{"compound": "SiO2", "space_group": "C2221", "system": "at 2 GPa", "method": "r2SCAN meta-GGA", "remark": "without LO-TO splitting", "highest optical phonon frequency at Γ [cm⁻¹]": 1271, "measured": "SiO2 (P42/mnm) at ambient pressure: highest zone-centre phonon 966.2 cm⁻¹ (Raman)"}
{"compound": "HfTiNbCu", "space_group": "P4mm", "method": "SevenNet-l3i5 (machine-learned potential)", "remark": "doubtful: it relaxed to a cell whose proportions differ from the given one's by over 8%; without LO-TO splitting", "highest optical phonon frequency at Γ [cm⁻¹]": 215}
{"compound": "Zn6S5Te", "space_group": "Cm", "method": "GGA-PBEsol", "remark": "without LO-TO splitting", "highest optical phonon frequency at Γ [cm⁻¹]": 336}
{"compound": "VSbO5", "space_group": "C2/c", "method": "PET-OMAD-S (machine-learned potential)", "remark": "without LO-TO splitting", "highest optical phonon frequency at Γ [cm⁻¹]": 919}
{"compound": "W2Mo2S7Se", "space_group": "P3m1", "system": "+1.5% biaxial strain in the (0001) plane", "method": "r2SCAN+D3(BJ)", "remark": "without LO-TO splitting", "highest optical phonon frequency at Γ [cm⁻¹]": 464}
{"compound": "TiTeSe2S2", "space_group": "P-1", "system": "+3.6% biaxial strain in the (100) plane, other dimensions held", "method": "r2SCAN+D3(BJ)", "remark": "without LO-TO splitting", "highest optical phonon frequency at Γ [cm⁻¹]": 304}
{"compound": "HfTa2WO10", "space_group": "P4mm", "method": "HSE06 hybrid DFT", "remark": "without LO-TO splitting", "highest optical phonon frequency at Γ [cm⁻¹]": 1048}
{"compound": "Al6PAs5", "space_group": "C222", "system": "+0.75% biaxial strain in the (001) plane", "method": "r2SCAN meta-GGA", "remark": "without LO-TO splitting", "highest optical phonon frequency at Γ [cm⁻¹]": 421}
{"compound": "Ta2PtPd", "space_group": "Cmmm", "system": "+1.5% biaxial strain in the (001) plane", "method": "r2SCAN meta-GGA", "remark": "without LO-TO splitting", "highest optical phonon frequency at Γ [cm⁻¹]": 186}
{"compound": "Ti2MoVN4", "space_group": "P3m1", "method": "GGA-PBEsol", "remark": "without LO-TO splitting", "highest optical phonon frequency at Γ [cm⁻¹]": 625}
{"compound": "LiNbRhGa", "space_group": "F-43m", "method": "GGA-PBEsol", "remark": "without LO-TO splitting", "highest optical phonon frequency at Γ [cm⁻¹]": 438}
{"compound": "Sc2VMoGa2", "space_group": "P-4m2", "method": "GGA-PBEsol", "remark": "without LO-TO splitting", "highest optical phonon frequency at Γ [cm⁻¹]": 268}
{"compound": "YHf2N3", "space_group": "P-3m1", "system": "+2% uniaxial strain along [0001]", "method": "HSE06 hybrid DFT", "remark": "without LO-TO splitting", "highest optical phonon frequency at Γ [cm⁻¹]": 516}
{"compound": "CaRh2Zn2B", "space_group": "P4/mmm", "method": "HISS", "remark": "without LO-TO splitting", "highest optical phonon frequency at Γ [cm⁻¹]": 560}
{"compound": "KVI3", "space_group": "P63/mmc", "method": "GGA-PBEsol", "remark": "not the ground state; without LO-TO splitting", "highest optical phonon frequency at Γ [cm⁻¹]": 246}
{"compound": "TaPt5", "space_group": "C2/m", "method": "EAM (force field)", "remark": "without LO-TO splitting", "highest optical phonon frequency at Γ [cm⁻¹]": 161}
{"compound": "Mn3Ni", "space_group": "Pm-3m", "method": "PET-OMat-S (machine-learned potential)", "remark": "without LO-TO splitting", "highest optical phonon frequency at Γ [cm⁻¹]": 257}
{"compound": "In2Ga5Sb7", "space_group": "R3m", "method": "r2SCAN meta-GGA", "remark": "without LO-TO splitting", "highest optical phonon frequency at Γ [cm⁻¹]": 219}
{"compound": "ordered In0.6Ga0.4Bi", "space_group": "R3m", "method": "r2SCAN meta-GGA", "remark": "without LO-TO splitting", "highest optical phonon frequency at Γ [cm⁻¹]": 180}
{"compound": "Ga2BiSbO8", "space_group": "Immm", "method": "r2SCAN meta-GGA", "remark": "without LO-TO splitting", "highest optical phonon frequency at Γ [cm⁻¹]": 754}
{"compound": "ordered Hf0.5Zr0.5NbGe", "space_group": "I4mm", "method": "MACE-MPA-0 (machine-learned potential)", "remark": "without LO-TO splitting", "highest optical phonon frequency at Γ [cm⁻¹]": 233}
{"compound": "TiNbSi", "space_group": "I4mm", "method": "GGA-PBEsol", "remark": "without LO-TO splitting", "highest optical phonon frequency at Γ [cm⁻¹]": 300}
{"compound": "Ba2Cu", "space_group": "P-3m1", "method": "HSE06 hybrid DFT", "remark": "without LO-TO splitting", "highest optical phonon frequency at Γ [cm⁻¹]": 104}
{"compound": "ordered Sc0.5In0.25Ga0.25N", "space_group": "Pm", "system": "on the lattice of Sc2InAlN4", "method": "PBE0", "remark": "without LO-TO splitting", "highest optical phonon frequency at Γ [cm⁻¹]": 681}